We ran DFT (PBE) on Si3C2Ge (space group P3m1) and found that its volume is 13.1 Å³ per atom.

We ran PET-OMat-S (machine-learned potential) on B2 MgAu (space group Pm3̄m) (+3.6% uniaxial strain along [001]) and found that its volume is 18.2 Å³ per atom. Measurements on unstrained MgAu (Pm-3m) find a volume of 17.31 Å³/atom (diffraction).

When W₆Nb (space group Fmmm) (+1% uniaxial strain along [001]) is calculated with DFT (PBE), the longest distance from W to its first shell of neighbours is 3.262 Å and the mean transverse strain is -0.289 %.

We ran DFT-LDA on Nb₅Hf₃N₈ (space group Pmm2) and found that its density of states within about 0.4 eV of the Fermi level is 0.306 states/eV per atom.

When MgZnO2 (space group P-4m2) (-2.4% biaxial strain in the (110) plane) is calculated with rigid-ion Morse (force field), the energy relative to the unstrained cell is 3.454 meV/atom and the mean in-plane stress, positive in tension is -2.061 GPa.

We ran rev-vdW-DF2 on ordered NbS₀.₅SeTe₀.₅ (space group P3m1) (on the lattice of Mo2SSe2Te) and found that its density of states within about 0.2 eV of the Fermi level is 1.222 states/eV per atom.

We ran DFT (PBE) on Mn₁₂Lu₂P₇ (space group Pm) and found that its volume is 12.6 Å³ per atom.

We ran MACE-MPA-0 (machine-learned potential) on CuBa₂HgO₄ (space group P4/mmm) and found that its volume is 19.0 Å³ per atom.

When TaAlPb₂O₆ (space group P4/mmm) (-1% biaxial strain in the (001) plane) is calculated with DFT (PBEsol) (remark: doubtful), the mean electron effective mass is 0.42 electron masses.

We ran TPSS on TaNbCo6 (space group P-6m2) and found that its theoretical band gap is 0.00 eV.

We ran DFT (PBEsol) on Zn₂MgO₃ (space group Imm2) (+1.6% biaxial strain in the (001) plane) and found that its lattice constant a is 3.288 Å, its lattice constant b is 9.824 Å, its lattice constant c is 4.406 Å, its density is 4.739 g/cm³, its mean distance to the nearest neighbour is 1.971 Å and its shortest distance from Mg to its first shell of neighbours is 1.966 Å.

When scheelite SrWO4 (space group I41/a) (+1.2% uniaxial strain along [001]) is calculated with DFT (PBEsol), the static dielectric constant is 9.4. Measurements on unstrained SrWO4 (I41/a) find a static permittivity of 8.6 (powder, microwave permittivity measurement).

When Al₂Sn₂AgPd (space group P6̄m2) is calculated with PET-OMat-S (machine-learned potential), the formation energy is -0.08 eV per atom.

We ran PBEsol+D3 on ordered Sn₀.₂₅Ge₀.₅Si₀.₂₅O₂ (space group C2/m) (+0.5% biaxial strain in the (001) plane) and found that its hole mass (harmonic mean over directions) is 1.365 m_e.

We ran vdW-DF-cx on ZnNi₄Zr (space group F4̄3m) (-0.8% biaxial strain in the (110) plane) and found that its density of states within about 0.2 eV of the Fermi level is 0.611 states/eV per atom, its energy relative to the unstrained cell is 1.716 meV/atom and its mean in-plane stress, positive in tension is -2.769 GPa.

We ran PW91 on zinc-blende ZnS (-1% uniaxial strain along [111]) and found that its volume is 20.4 Å³ per atom. In experiments on unstrained ZnS (F-43m), the volume is 19.84 Å³/atom (diffraction).